Computed values

Formula	Symmetry	System	Theory	Calculated band gap [eV]	observed
Zn2MgO3	No. 119	P = 8 GPa	AM05	1.65	Zn2MgO3 (alloy, P63mc): band gap = 3.99 eV (film, optical transmission)
AlCaLa2	No. 123	-	HSE	0.00	-
AlCdCuS3	No. 8	biaxial ε_∥ = +2%, (001) plane	DFT-LDA	0.53	-
PtRhLaCa	No. 38	-	r²SCAN+SOC	0.00	-
AlTi7	No. 123	-	GGA-PBEsol	0.00	-
SrCaNBr	P-3m1	on the lattice of SrCaNI	PBE0	3.31	-
TcKRb2O4	No. 82	P = 2.5 GPa	r²SCAN0	3.26	-
RbCs2AsF6	No. 225	+0.8% axial strain in the [110] direction	DD-RSH-CAM	8.40	-
full-Heusler AlCo2Mn	-	under biaxial strain of +1.6% in the (001) plane, other dimensions fixed	HSE12s	0.00	-
VNbWP3	R3	-	PBEsol+DMFT	0.00	-
K4HClBr2	No. 10	-	HSE	4.83	-
Ag2Nb3	No. 69	-	HISS	0.00	-
ordered Ba0.5Sr0.5NiO3	No. 225	-	HSE	0.00	-
CuGdO2	No. 166	-	GGA-PBEsol	2.08	-
ordered AlSb0.75P0.25	No. 215	-	GGA-PBEsol	0.82	-
Rh3Cr	No. 194	-	DFT-LDA	0.00	-
ZrRu2Si	Fm-3m	-2% uniaxial strain along [001]	LC-ωPBE	4.91	-
Mg2Hg2S3Se	R3m	-2% biaxial strain in the (11-20) plane	GGA-PBEsol	0.17	-
L12 Pd3Pt	-	biaxial ε_∥ = -3%, (001) plane	HSE	0.00	-
Na2Ga2O2SSe	Pm	+1% biaxial strain in the (001) plane	HISS	4.05	-
AuAsO2	No. 11	-	HSE	2.36	-
LiCdAs	P63mc	-	MS-B86bl	0.00	-
CoRh2Hf	No. 123	-	PBEsol+SOC	0.00	-
MoTi2Nb	No. 225	-	HSE12s+SOC	0.00	-